Crystal; Space group; System; measured; Functional; Remark; Volume [Å³/atom]
WO3; Pm-3m; -; WO3 (P21/c): volume = 13.24 Å³/atom (diffraction); PBEsol; -; 14
Al2InGa3As6; P31m; -; -; PBEsol; -; 24
InGa6P2Sb5; R3m; -; -; PBE+D3; -; 28
MgMn2O4; I41/a; -; MgMn2O4 (I41/amd): volume = 10.88 Å³/atom (diffraction); r2SCAN; not the ground state; 11
Nb2Mo2CN3; P2/m; +2% [010] uniaxial strain; -; PBE; -; 11
K2BiSbO6; R3; -; -; MACE-MPA-0 (machine-learned potential); -; 17
ZrTi4N5; I4/m; +1% biaxial strain parallel to (001); -; PBEsol; -; 10
ZrWS4; P-6m2; -; -; GFN1-xTB (tight binding); doubtful: it relaxed to a cell whose proportions differ from the given one's by over 8%; 19
NiFe; R-3m; +1% [0001] uniaxial strain; unstrained NiFe (P4/mmm): volume = 11.49 Å³/atom (diffraction); EAM (force field); -; 11
Sn2CSi5; Cmm2; external pressure of 3 GPa; -; PBE+D3; -; 20
BaAlGaO3Cl2; P-62c; -; -; SevenNet-0 (machine-learned potential); -; 18
SnSe2; P42/mnm; -; SnSe2 (P-3m1): volume = 25.73 Å³/atom (diffraction); PBEsol; -; 27
Sn2SeS; Pmc21; -; -; vdW-DF; -; 31
LiPbAlBi2; Pmmm; +3.6% biaxial strain in the (001) plane; -; LDA; -; 31
In3AlO6; R3; -; -; SevenNet-0 (machine-learned potential); -; 12
GeSiO4; Cmmm; -0.75% [100] uniaxial strain; -; rigid-ion Morse (force field); -; 9